At the DFT (LDA) level, the He interstitial (He_i) in Sc3Zr6C8 (No. 1) shows a binding energy of one added He atom of -0.46 eV, a volume that one added He atom takes up of 2.2 Å³ and a change of the cell's net moment with one He atom added of 0.76 μB.
According to DFT (r2SCAN), the (1 0 0) surface plane of ordered Ge0.4375Si0.5625 (No. 1) (remark: may be polar) has a surface energy of 1.43 J/m2.
At the hybrid DFT (HSE06) level, Rb2CuNbTe4 (No. 70) shows a calculated band gap of 1.23 eV.
At the DFT (r2SCAN) level, the (01-18) surface plane of LiCuZnTe2 (No. 160) shows a surface energy of 0.24 J/m2.
At the DFT (r2SCAN) level, Mg24Pt15Zn10 (No. 160) shows a formation energy of -0.65 eV/atom.
According to DFT (r2SCAN), TmNiC2 (No. 38) has a shear modulus of 110 GPa and a Young's modulus of 274 GPa.
At the DFT (r2SCAN) level, Cs6Ta3Ni3Cu2Zn2As10 (P-4m2) shows a magnetic moment of 0.00 μB/atom.
According to DFT (r2SCAN), Na3LiMg(SO4)3 (No. 206) has a density of 2.99 g/cm³ and a cohesive energy of 4.48 eV/atom.
At the evGW0 level, ZnSc4Hf(AsO4)6 (No. 44) shows a calculated band gap of 6.81 eV.
According to DFT (r2SCAN), the (0 1 1) surface plane of Er6Cu2Al (No. 71) has a work function of 3.35 eV.
According to r²SCAN+rVV10, the (1 1 1) surface plane of Li9MgIrPd7In6 (No. 3) has a surface energy of 1.10 J/m2.
At the r²SCAN+rVV10 level, Rh2SnTe (No. 14) shows a volume of 18.6 Å³/atom.
According to hybrid DFT (HSE06), Ra3SnO (No. 194) has a calculated least direct gap of 0.72 eV, a calculated band gap with spin-orbit coupling of 0.51 eV, a density of 7.45 g/cm³ and an energy above competing phases of 27 meV/atom.
Experiment gives GdAlO3 (Pnma) an optical gap of 7.08 eV (host exciton energy). According to hybrid DFT (HSE06), GdAlO3 (No. 194) has a calculated least direct gap of 5.46 eV.
At the G0W0 from r²SCAN level, ZnPt3O6 (No. 65) (start: r²SCAN) shows a least direct gap by G0W0 from r2SCAN of 1.24 eV and an excess of the least direct gap over the band gap by G0W0 from r2SCAN of 0.06 eV.
According to hybrid DFT (HSE06), CaPd3Se4 (No. 223) has a calculated band gap of 0.00 eV.
At the r²SCAN+U+rVV10 level, Co4(HPO2Cl)(H2PO2)3Cl4·4H2O (P1) shows a shear modulus of 9 GPa and a Young's modulus of 23 GPa.
According to DFT (r2SCAN), MgC2O4 (No. 14) has a density of 2.65 g/cm³, an energy above competing phases of 95 meV/atom and a cohesive energy of 5.80 eV/atom.
According to DFT (r2SCAN), Cs2MgO2 (No. 72) has a magnetic moment of 0.00 μB/atom.
At the DFT (r2SCAN) level, the (2 0 1) surface plane of mariinskite (BeCr2O4) (remark: may be polar) shows a surface energy of 2.01 J/m2.
At the DFT (r2SCAN) level, YZrRe2Os2 (Cmc21) shows a magnetic moment of 0.00 μB/atom.
According to DFT (r2SCAN), the (1 0 0) surface plane of Na8Ta9N18 (No. 12) has a work function of 4.30 eV.
According to r²SCAN+rVV10, the (1 3 0) surface plane of TlPO2F2 (No. 63) (remark: perhaps lowered by a distortion) has a surface energy of 0.32 J/m2.
At the DFT (r2SCAN) level, BiAl2SbO6 (P-4) shows a magnetic moment of 0.00 μB/atom.
At the DFT (r2SCAN) level, Ga13BiAs12 (No. 146) shows a bulk modulus of 69 GPa.
According to r²SCAN+rVV10, Ba3BiO5 (No. 8) has a bulk modulus of 69 GPa.
At the DFT (r2SCAN) level, Ti4Fe3Co (R-3m) shows a volume of 13.0 Å³/atom.
At the DFT (r2SCAN) level, the (0001) surface plane of Nb6Ni16Ge3As4 (No. 166) (spin-paired calculation) shows a surface energy of 1.86 J/m2.
According to DFT (r2SCAN), TaPd17Zn7Al7 (No. 216) has a shear modulus of 36 GPa and a Young's modulus of 100 GPa.
At the hybrid DFT (HSE06) level, Sn(SO4)2 (No. 205) shows a calculated band gap of 4.03 eV.
According to r²SCAN+rVV10, NH4C2HO4N6 (No. 14) has a shear modulus of 11 GPa and a Young's modulus of 29 GPa.
According to DFT (r2SCAN), PbAs4O12 (R-3) has a formation energy of -1.17 eV/atom.